DFT results

Calculations on an atomically thin sheet of SnPb₃O₄ (space group I4mm, tetragonal) (layer count 1) with HSE06@PBE yield a calculated band gap of 3.26 eV.
Calculations on TaMoN₂ (space group P3̄m1, trigonal) with GGA-PBE yield a heat of formation of -0.68 eV atom⁻¹.
With r2SCAN+D4, we obtain for SrTe₂O₆ (space group Cmcm, orthorhombic) a mean clamped-ion dielectric constant of 4.109 and a directionally averaged long-wavelength refractive index of 2.027.
With GGA-PBE, we obtain for a tin-on-bismuth substitution (Sn_Bi) in a sheet of BiOBr (1 out of 8) a total magnetization of the cell of 1 Bohr magnetons and a largest local spin magnetic moment μ_spin of 0.528 Bohr magnetons.
Calculations on an atomically thin sheet of MoSeTe (space group Cm, monoclinic) (layer count 1) with r2SCAN+rVV10 yield a heat of formation of -0.42 eV atom⁻¹.
Calculations on BeTiB (space group P6̄m2, hexagonal) with GGA-PBE yield a V/N of 9.8 Å³ per atom.
With GGA-PBE, we obtain for the (1 1 0) face of LiSn (space group P2/m, monoclinic) (film thickness 8.1 Å) (remark: doubtful) a D(E) averaged from about 0.2 eV below to about 0.2 eV above E_F of 0.351 states/eV per atom.
With GGA-PBEsol, we obtain for the (010) surface of FeB-type LaSi (space group Pnma) (5.9 Å film) an average nearest-neighbour interatomic distance of 2.753 Å, a film thickness measured between the outermost atomic centers of 4.059 Å and a shortest interatomic distance d_min of 2.392 Å.
As measured, bulk AuIn2 (Fm-3m) has a band gap of 0 eV (a metal, no gap). Calculations on the (1 1 0) face of fluorite-type AuIn₂ (film thickness 9.2 Å) with GGA-PBE yield a calculated band gap of 0.00 eV.
Calculations on a neutral Sb vacancy (next to 1 Al and 3 Ga) in GaAl2Sb3 (space group P3m1) (24-atom cell, from the pure elements) with r²SCAN (remark: doubtful: it includes the strain energy of another functional's geometry) yield an E_f of 3.38 eV.
Calculations on PtPdSe4 (space group P21/c) with PET-OMAD-S (machine-learned potential) yield a heat of formation of -0.27 eV atom⁻¹.
Calculations on the (112̄0) face of AgInSn (space group P3m1, trigonal) (film thickness 8.7 Å) with r2SCAN+D3(BJ) yield a D(E) averaged from about 0.2 eV below to about 0.2 eV above E_F of 0.319 states/eV per atom.
As measured, the (10-10) surface of Ru (P63/mmc) has a work function of 4.6 eV (single crystal, (10-10) face, recommended from several methods). With r²SCAN, we obtain for the (10-10) surface of hcp Ru (space group P63/mmc) (14.0 Å film) an E_vac − E_F of 4.79 eV.
With GGA-PBEsol, we obtain for the (101̄0) face of PtSeTe (space group P3̄m1, trigonal) (film thickness 13.6 Å) a calculated band gap of 0.00 eV.
With GGA-PBE, we obtain for an atomically thin sheet of PtS₂ (space group P3̄m1, trigonal) (2L) an ionisation energy of 5.52 eV.
Calculations on Fe substituting for Co (site 2 of 2) in C14 TaCo2 (space group P63/mmc) (12.5% Fe) with GGA-PBE yield a D(E) averaged from about 0.4 eV below to about 0.4 eV above E_F of 1.315 states/eV per atom, a spin polarisation near the Fermi level of -2.22 %, a total magnetization of the cell of 1.849 Bohr magnetons and a largest local spin magnetic moment μ_spin of 1.043 Bohr magnetons.
Calculations on the (1 0 1) face of Zr₂Ga (space group I4/mcm, tetragonal) (film thickness 8.4 Å) with GGA-PBEsol yield a surface energy of 1.87 J/m^2.
With GGA-PBEsol, we obtain for the (112̄0) face of PdNi (space group R3̄m, rhombohedral) (film thickness 8.0 Å) an average nearest-neighbour interatomic distance of 2.488 Å, a film thickness measured between the outermost atomic centers of 6.722 Å and a shortest interatomic distance d_min of 2.400 Å.
Calculations on the (010) surface of GeSiN2O (space group Cc) (5.6 Å film) with PBE0@PBE yield an ionisation energy of 7.62 eV.
Calculations on ordered MoSe₁.₅Te₀.₅ (space group Cm, monoclinic) with PBE+D3(BJ) (remark: doubtful) yield an effective mass of electrons of 0.52 m0.
With PET-OMAD-S (machine-learned potential), we obtain for the (0 1 0) face of ordered Ta₀.₅Nb₀.₅P (space group Pc, monoclinic) (film thickness 9.4 Å) a surface energy of 2.42 J/m^2.
With GGA-PBE, we obtain for a neutral vacancy on the scandium sublattice (V_Sc) (site 2 of 2) in Sc₂ZnGeO₆ (space group R3, rhombohedral) (simulation box of 40 atoms) an avg. 1NN radial relaxation around the defect (+ outward, − inward) of 0.130 Å and a largest atomic shift in the host crystal of 1.515 Å.
Calculations on the (1 1 0) face of Na₂BrF (space group P4/mmm, tetragonal) (film thickness 5.6 Å) with GGA-PBE yield an electron affinity χ of 2.18 eV.
Calculations on L10 NiPt (space group P4/mmm, tetragonal) with GGA-PBEsol yield a V/N of 12.8 Å³ per atom.
Calculations on Zr₃Cu₂Au₂Pb₂ (space group Amm2, orthorhombic) with GGA-PBE yield a calculated band gap of 0.00 eV.
Experiment gives Ag2Se (P212121) a band gap of 0.2 eV (polycrystal). With HSE06@PBE, we obtain for Ag₂Se (space group Cmcm, orthorhombic) (remark: doubtful: the step to a band edge, which was taken from another method's bands, may not hold here) a calculated band gap of 1.13 eV.
With GGA-PBEsol, we obtain for the (1 0 0) face of D022 NbPd₃ (space group I4/mmm, tetragonal) (film thickness 7.8 Å) a surface energy of 2.43 J/m^2.
Calculations on the (001) surface of C54 TiGe2 (space group Fddd) (4.4 Å film) with GGA-PBE yield an E_vac − E_F of 4.01 eV.
With PET-OMAD-S (machine-learned potential), we obtain for an arsenic-on-germanium substitution (As_Ge) (site 1 of 3) in ordered Ge₀.₇₅Si₀.₂₅ (space group P6̄m2, hexagonal) (1 out of 24) an energy of substitution of 0.37 eV.
Calculations on VSbO₅ (space group Pm, monoclinic) with DFT-LDA yield a V/N of 12.4 Å³ per atom.
In the lab, SnO (P4/nmm) shows an electron affinity of 3.8 eV (printed film about 4 nm thick, UPS). Calculations on an atomically thin sheet of romarchite (SnO) (2L) with DFT-LDA yield an electron affinity χ of 3.76 eV.
When HfN (Fm-3m) is measured, the volume is 11.53 Å³/atom (diffraction). With GGA-PBE, we obtain for rocksalt HfN (space group Fm3̄m, cubic) a V/N of 11.8 Å³ per atom.